Computed values

According to r2SCAN, neutral interstitial phosphorus in Y<sub>8</sub>As<sub>3</sub>PS<sub>3</sub> [R-3m] (30 atoms/cell) has a density of states within about 0.4 eV of the Fermi energy of 0.316 states/eV per atom.

According to EAM (force field), PdAu<sub>8</sub> [I4/mmm] (remark: without LO-TO splitting) has a top zone-centre optical mode of 130 1/cm.

At the PET-OMat-S (machine-learned potential) level, Ti8AgPdZn2 [I4/mmm] shows a cell volume per atom of 16.5 Å³ per atom.

According to rVV10, Mo<sub>2</sub>SSe<sub>2</sub>Te [Cm] has a ΔE<sub>f</sub> of -0.57 eV per atom.

According to PBEsol, the (111) surface of V [Fd-3m] (9.9 Å film) has a work function of 4.59 eV. Experimentally, V (Im-3m) has a work function of 4.44 eV (contact potential).

According to SOGGA11, a vanadium substitutional on tin in zeta′-Au<sub>5</sub>Sn (sublattice concentration 1/4) (remark: doubtful: the run may have ended in a false, metastable or unconverged electronic or spin state) has a density of states within about 0.4 eV of the Fermi energy of 0.487 states/eV per atom, a total spin magnetic moment of the cell of 0.000 μB and a largest atomic spin magnetic moment of 0.000 μB.

According to r2SCAN, the (001) surface of NiSi [Pmmn] (9.4 Å film) has a mean NN distance of 2.338 Å, a distance between the top and bottom atomic planes of the slab of 7.854 Å and a min. internuclear distance of 2.334 Å.

According to PBEsol, the (1 1 0) facet of Rh<sub>2</sub>ZnGe [P4/mmm] (thickness t = 8.5 Å) (remark: doubtful) has a density of states within about 0.2 eV of the Fermi energy of 0.436 states/eV per atom.

At the vdW-DF-cx level, an aluminum substitutional on zinc (5-fold site) in Sr<sub>2</sub>PtZn<sub>3</sub>Ga<sub>4</sub> [C222] (sublattice concentration 1/9) (remark: doubtful: it includes the strain energy of another functional's geometry) shows a substitutional energy of 0.10 eV.

At the HSE06 level, the (11-20) facet of rhombohedral BaBiO<sub>3</sub> (thickness t = 9.3 Å) shows a mean NN distance of 2.174 Å, a distance between the top and bottom atomic planes of the slab of 8.149 Å and a min. internuclear distance of 1.992 Å.

According to DD-RSH-CAM, Sc<sub>2</sub>CrSbO<sub>8</sub> [Cmmm] (remark: doubtful) has a calculated largest E<sub>g</sub> near the Fermi energy of 1.017 eV.

At the mBEEF level, an indium substitutional on tin (site 2 of 4) in Sn<sub>2</sub>Si<sub>2</sub>Ge<sub>3</sub> [Cm] (sublattice concentration 1/12) (remark: doubtful: it includes the strain energy of another functional's geometry) shows a substitutional energy of 0.29 eV.

According to PBEsol, a chlorine substitutional on boron in AlB2-type YB<sub>2</sub> [P6/mmm] (sublattice concentration 1/16) (remark: doubtful) has a substitutional energy of 0.63 eV.

At the SCAN+rVV10 level, the (1 0 0) facet of GaAs [P4<sub>2</sub>/mnm] (thickness t = 10.4 Å) shows a VBM depth below vacuum of 5.22 eV. Measurements on GaAs (F-43m) find an ionisation energy of 5.4 eV (single crystal, (100) face, 298 K, photoemission yield spectroscopy).

According to mBEEF, a neutral missing selenium atom (site 4 of 7) in Sn<sub>2</sub>Pt<sub>3</sub>S<sub>3</sub>Se<sub>7</sub> [P3m1] (45-atom cell, chemical potentials of the pure elements) (remark: doubtful: it includes the strain energy of another functional's geometry) has a defect formation energy of 1.77 eV.

At the HSE06 level, a chromium substitutional on aluminum in Zr<sub>3</sub>AlC<sub>2</sub> MAX phase [P6<sub>3</sub>/mmc] (sublattice concentration 1/6) shows a substitutional energy of 1.89 eV.

At the PBEsol level, a selenium substitutional on phosphorus (site 2 of 2) in In<sub>5</sub>P<sub>3</sub>As<sub>2</sub> [C2/m] (sublattice concentration 1/9) shows a density of states within about 0.4 eV of the Fermi energy of 0.439 states/eV per atom.

According to LDA, Ti5NbNi6Ag3 [Cm] (far pair) has a density of states within about 0.4 eV of the Fermi energy of 0.897 states/eV per atom.

At the PBEsol+DMFT level, RuInO<sub>4</sub> [P2/c] (remark: not the ground state) shows a long-time d-shell moment in the paramagnet (maximum over sites) of 2.310 μB and a maximum equal-time d-shell moment of 2.634 μB.

According to PBEsol+DMFT, a vanadium substitutional on indium (6-fold site) in In<sub>3</sub>S<sub>4</sub> [I4<sub>1</sub>/amd] (sublattice concentration 1/12) has a long-time d-shell moment in the paramagnet (maximum over sites) of 2.690 μB and a maximum equal-time d-shell moment of 2.913 μB.

According to PET-OMAD-S (machine-learned potential), a neutral Cu-on-Pd antisite in ZrTiPd2Cu2Al2 [P-4m2] (32-atom cell, from the pure elements) has a defect formation energy of 0.96 eV.

At the HSE06 level, the (1 1 0) facet of ScPtAgIn [F-43m] (thickness t = 4.7 Å) shows a density of states within about 0.2 eV of the Fermi energy of 0.521 states/eV per atom.

At the r2SCAN level, the (1 0 0) facet of Sr<sub>2</sub>MgBi<sub>2</sub> [Cmc2<sub>1</sub>] (thickness t = 7.3 Å) shows an E<sub>vac</sub> − E<sub>CBM</sub> of 3.48 eV.

According to HISS, the (010) surface of Tl2HfSe3 [P21/m] (4.0 Å film) has an E<sub>vac</sub> − E<sub>CBM</sub> of 3.13 eV.

At the AM05 level, Se substituting for B in NbB2 [P-3m1] (1 in 36) shows a density of states within about 0.4 eV of the Fermi energy of 0.394 states/eV per atom.

At the HSEsol level, the (1 1 0) facet of chalcopyrite ZnGeN<sub>2</sub> (thickness t = 9.6 Å) shows a calculated E<sub>g</sub> of 2.65 eV. In experiments on bulk ZnGeN2 (Pna21), the band gap is 3.2 eV (powder, diffuse reflectance at room temperature).

According to r2SCAN, V3W2Al [P4/mmm] has a unit-cell parameter a of 3.124 Å and a unit-cell parameter c of 8.860 Å.

At the r2SCAN level, a neutral missing magnesium atom (site 2 of 5) in Mg<sub>14</sub>AgIn [P4/mmm] (32-atom cell, chemical potentials of the pure elements) shows a defect formation energy of 0.97 eV.

According to r2SCAN, a two-dimensional structure of NbW<sub>2</sub>S<sub>5</sub>Te has a unit-cell parameter a of 3.312 Å, a b-axis lattice constant of 17.14 Å and a vertical distance between the top and bottom atoms of 3.532 Å.

According to HSE06, the (1 0 0) facet of Cs<sub>2</sub>TiBr<sub>5</sub>I [I4mm] (thickness t = 15.3 Å) has a mean NN distance of 2.818 Å, a distance between the top and bottom atomic planes of the slab of 15.29 Å and a min. internuclear distance of 2.456 Å.

According to r2SCAN, a cesium substitutional on barium in BaRhIrSn<sub>2</sub> [I-4m2] (sublattice concentration 1/5) has a density of states within about 0.4 eV of the Fermi energy of 0.355 states/eV per atom.

According to OFR2, a thin (001)-oriented layer of Pd<sub>4</sub>Au<sub>3</sub> (slab thickness ca. 10 Å, Miller indices {110} referred to the underlying cubic lattice) has a density of states within about 0.2 eV of the Fermi energy of 1.162 states/eV per atom.